ZnTiN2 (space group I-42d) | DFT (r2SCAN) | density: 4.91 g/cm³ | energy above competing phases: 11 meV/atom | cohesive energy: 4.99 eV/atom
cubic Tl2CdPdF6 (space group Fm-3m) | DFT (r2SCAN) | largest atomic moment: 1.39 μB | magnetisation: 0.00 T | lead of parallel spins over the best other order: -25 meV per magnetic atom
rhombohedral Bi2MnTe4 (space group R-3m) | DFT (r2SCAN) | largest atomic moment: 4.49 μB | magnetisation: 0.00 T | lead of parallel spins over the best other order: -1 meV per magnetic atom [expt.: ordered moment 4.04 μB (for Mn, 10 K, neutron powder diffraction)]
tetragonal LaCuSb2 (space group P4/nmm) | r2SCAN+rVV10 | calculated band gap: 0.00 eV [expt.: band gap 0 eV (a metal, no gap)]
monoclinic TiAs2S5 (space group C2) | r2SCAN+rVV10 | net moment: 0.00 μB per atom
tetragonal RbLu2OF5 (space group I-4m2) | DFT (r2SCAN) | energy of formation: -3.95 eV per atom
CuN2I (space group Pmma) | DFT (r2SCAN) | volume: 23.5 Å³ per atom
rhombohedral CrVO3 (space group R3c) | r2SCANh | band gap by r2SCANh: 2.27 eV | excess of the least direct gap over the band gap by r2SCANh: 0.02 eV
KZnSb (space group P63/mmc) | HSEsol | calculated band gap: 1.33 eV
tetragonal WNiIr2 (space group P4/mmm) | DFT (r2SCAN) | volume: 13.7 Å³ per atom
Ti3Co3BeB2 (space group P-62m) | DFT (r2SCAN) | energy of formation: -0.59 eV per atom
trigonal Zr2TiSe2S4 (space group P-3m1) | r2SCAN+rVV10 | density: 4.21 g/cm³ | energy above competing phases: 7 meV/atom | cohesive energy: 5.47 eV/atom